Simulation summary

With r²SCAN, we obtain for ScZrAsTe (R3m) a net moment of 0.00 μB/atom.
With a test of r2SCAN+U's magnetic order (no splitting calculated), we obtain for NiFeO$_{2}$(OH)$_{2}$ (#43) a mean altermagnetic splitting in HSE06 of 0.000 eV.
Calculations on the rubidium fluoride RbF$_{3}$ (#140) with PBE0 yield an energy of formation of -1.33 eV/atom.
With r2SCAN+U, we obtain for the magnesium vanadium oxide MgV$_{3}$O$_{6}$ (#1) a largest atomic moment of 1.48 μB and a magnetisation of 0.58 T.
With r2SCAN+rVV10, we obtain for Na$_{2}$ReBr$_{6}$ (sodium hexabromorhenate) (#148) a volume of 28.3 Å³/atom.
Calculations on the tantalum molybdenum carbide Ta$_{4}$MoC$_{5}$ (#87) (compare: mixture) with PBEsol against the same mixture yield an energy in PBEsol above the mixture of its competing phases of 59 meV per atom.
With r2SCAN+U+rVV10, we obtain for the potassium nickel chromium fluoride KNiCrF$_{6}$ (#216) a density of 3.67 g/cm³ and an energy above competing phases of 22 meV/atom.
With r²SCAN, we obtain for CsCu(OH)$_{3}$ (#63) a net moment of 0.00 μB/atom.
With PBE, we obtain for rock-salt dysprosium arsenide a volume of 24.6 Å³/atom. Measurements on it find a volume of 24.14 Å³/atom (diffraction).
Calculations on ZrSiO (#129) with PBE yield a net moment of 0.00 μB/atom.
Calculations on UFe₂Si₂ (I4/mmm, No. 139) with r²SCAN yield a largest atomic moment of 2.53 μB, a magnetisation of 0.32 T, a size of the spin polarisation at Fermi level of 21 % and a lead of parallel spins over the best other order of -5 meV per magnetic atom.
Calculations on the sodium nickel oxide Na$_{3}$Ni$_{2}$O$_{5}$ (#11) with r2SCAN+U yield an energy of formation of -1.28 eV/atom.
Calculations on NaMgAlI6 (P-1) with diffusion Monte Carlo on cohesion (with LDA's fixed nodes) yield a cohesive energy by diffusion Monte Carlo of 2.66 eV per atom.
Calculations on CdGeN$_{2}$ (cadmium germanium nitride) (#122) with HSE06 yield a calculated least direct gap of 2.06 eV.
Calculations on the scandium technetium oxide Sc$_{2}$TcO$_{5}$ (#12) with HSE06 yield a calculated least direct gap of 3.26 eV and a density of 4.87 g/cm³.
With r2SCAN+rVV10, we obtain for Cs3Sb2Br9 (P-3m1) an energy of formation of -1.35 eV/atom.
Calculations on MgBrCl (magnesium bromide chloride) (#10) with HSE06+D3 yield a calculated least direct gap of 6.27 eV, a density of 3.27 g/cm³ and an energy above competing phases of 6 meV/atom.
Calculations on LiMnPO$_{4}$ (LMP) (#82) (element: Li) with PBEsol+U+V (each end's U and V by linear response) yield a mean voltage for removing all the Li, by PBEsol+U+V of 4.15 V.
Calculations on the lithium yttrium copper telluride LiY$_{2}$CuTe$_{4}$ (#160) with r²SCAN yield a volume of 28.6 Å³/atom.
Calculations on Co2FeCl6 (Pnnm) with r2SCAN+U+rVV10 yield a net moment of 0.00 μB/atom.
With r²SCAN, we obtain for RbVO2 (I-42d) a net moment of 0.50 μB/atom.
Calculations on the Ni-Rh-Pt-Zn compound Ni$_{2}$RhPtZn$_{4}$ (#139) with r²SCAN yield a density of 11.14 g/cm³, a cohesive energy of 3.70 eV/atom and a states at Fermi level of 0.244 per eV per atom.
Calculations on the Na-Be compound NaBe$_{13}$ (#226) with r2SCAN+rVV10 yield a density of 1.75 g/cm³, an energy above competing phases of 39 meV/atom, a cohesive energy of 3.65 eV/atom and a states at Fermi level of 0.09 per eV per atom.
Calculations on the sodium copper titanium oxide NaCu$_{2}$TiO$_{4}$ (#121) with r²SCAN yield an energy of formation of -1.83 eV/atom.